{"compound": "half-Heusler ZrNiSi", "method": "r²SCAN", "E_form [eV atom⁻¹]": -0.88}
{"compound": "Nb3TeI4Br3", "space_group": "#156", "method": "r2SCAN+rVV10", "average volume per atom [A^3/atom]": 30.2}
{"compound": "AgI (silver iodide)", "space_group": "#225", "method": "HSEsol", "average volume per atom [A^3/atom]": 27.5, "measured": "AgI (P6mm): volume = 34.45 Å³/atom (diffraction)"}
{"compound": "Ba3Zn2AlSi3", "space_group": "#189", "method": "r²SCAN", "theoretical density [g/cc]": 4.43, "energy of cohesion [eV atom⁻¹]": 3.44, "DOS(E_F) [per eV per atom]": 0.40}
{"compound": "Li2BaAg2S3", "space_group": "#115", "method": "HSE06", "theoretical minimum direct band gap [eV]": 2.24, "theoretical density [g/cc]": 4.74, "energy above the convex hull of competing phases [meV/atom]": 61}
{"compound": "Hf4SnI4", "space_group": "Ibam", "method": "r2SCAN+rVV10", "E_form [eV atom⁻¹]": -0.37}
{"compound": "NaVO3", "space_group": "P4mm", "method": "r²SCAN", "average volume per atom [A^3/atom]": 11.6, "measured": "NaVO3 (Cc): volume = 13.74 Å³/atom (diffraction)"}
{"compound": "CoGa2", "space_group": "P4/mmm", "method": "r²SCAN", "theoretical density [g/cc]": 7.84, "energy above the convex hull of competing phases [meV/atom]": 46, "energy of cohesion [eV atom⁻¹]": 3.63, "DOS(E_F) [per eV per atom]": 0.32}
{"compound": "BaS3", "space_group": "P-421m", "method": "r2SCAN+rVV10", "theoretical bandgap [eV]": 1.76, "measured": "BaS3 (P-421m): optical gap = 2.6 eV (give or take 0.1, at room temperature, from a Tauc plot of transmittance, on a polycrystalline film)"}
{"compound": "BaAg2SnSe4", "space_group": "I222", "method": "HSEsol", "E_form [eV atom⁻¹]": -0.86}
{"compound": "Na6Ba10W5O28", "space_group": "#82", "method": "HSE06", "E_form [eV atom⁻¹]": -2.50}
{"compound": "TlGd3O6", "space_group": "C2/m", "method": "r²SCAN", "average volume per atom [A^3/atom]": 14.4}